Calculated properties

- In2Al2SbAs3 in #115, +0.75% uniaxial strain along [001]: HSE06 hybrid DFT calculated band gap E_g 1.0 eV
- LuSeF in Cmcm: DD-RSH-CAM calculated band gap E_g 4.3 eV
- dilithium peroxide (LiO) in #187: HSE06 hybrid DFT calculated band gap E_g 3.9 eV [experimental value: LiO (P63/mmc): optical gap = 3.0 eV (powder, 295 K, UV/Vis diffuse reflectance)]
- lead(II) metavanadate (PbV2O6) in #12: PBEsol+U (remark: doubtful: it relaxed to a cell whose proportions differ from the given one's by over 8%) calculated band gap E_g 2.0 eV [experimental value: PbV2O6 (Pnma): band gap = 2.6 eV]
- Rh3NiGa2 in Cmmm: HISS calculated band gap E_g 0.0 eV
- Pb4CGe3 in #115, -1.5% biaxial strain in the (001) plane: HSEsol calculated band gap E_g 0.0 eV
- Dy2CN2O2 in P-3m1: r2SCAN meta-GGA calculated band gap E_g 0.0 eV
- TiZrSnSe6 (titanium zirconium tin selenide) in #146: HSE06 hybrid DFT calculated band gap E_g 0.5 eV
- Ba4Zn5Bi intermetallic in #12: HSE06 hybrid DFT calculated band gap E_g 0.0 eV
- Sr2BeAs2 (strontium beryllium arsenide) in #36: WC calculated band gap E_g 0.0 eV
- BeZn2Te3 (beryllium zinc telluride) in #156, at 1.5 GPa: r2SCAN+SOC calculated band gap E_g 2.0 eV
- rhombohedral lanthanum gallium oxide, at 10 GPa: MS2 calculated band gap E_g 4.5 eV [experimental value: LaGaO3 (orthorhombic perovskite, Pnma) at ambient pressure: band gap = 4.4 eV]
- SrNi2Al9 intermetallic in #191: PBEsol+DMFT calculated band gap E_g 0.0 eV
- SnZn4Se5 (tin zinc selenide) in #44, +0.5% biaxial strain in the (001) plane: HSE06 hybrid DFT calculated band gap E_g 1.4 eV
- K4Na2Li2TeSe3 in Fmm2: evGW0@r2SCAN calculated band gap E_g 4.1 eV
- gallium monosulfide (GaS) in #166: DD-RSH-CAM calculated band gap E_g 2.9 eV [experimental value: GaS (3-layer polytype, R-3m): band gap = 2.55 eV (film, room-temperature photoluminescence)]
- Pt2Cu3 intermetallic in #166: HISS calculated band gap E_g 0.0 eV
- AlP in P42/mnm: DFT (PBEsol) calculated band gap E_g 1.7 eV [experimental value: AlP (zinc blende, F-43m): band gap = 2.43 eV (298 K)]
- Ti2Co3Al intermetallic in #166: r2SCAN meta-GGA calculated band gap E_g 0.0 eV
- Sc4Sb3Se in #221: HSE06 hybrid DFT calculated band gap E_g 0.0 eV
- dimagnesium silicate (Mg2SiO4) in #36, -1.2% biaxial strain in the (001) plane: HSE06 hybrid DFT calculated band gap E_g 6.9 eV [experimental value: unstrained Mg2SiO4 (forsterite, Pnma): band gap = 8.8 eV]
- Al6As5Sb in P3m1: PBE0-1/3 calculated band gap E_g 2.3 eV
- hexagonal diamond Si in P63/mmc, +1.5% shear strain between [1-100] and [0001]: r2SCANh calculated band gap E_g 1.0 eV [experimental value: unstrained Si (4-layer polytype, P63/mmc): band gap = 1.2 eV (optical transmission)]
- Cd3SnTe4 (cadmium tin telluride) in #121, on the lattice of Zn3SnTe4: r2SCAN+SOC calculated band gap E_g 0.7 eV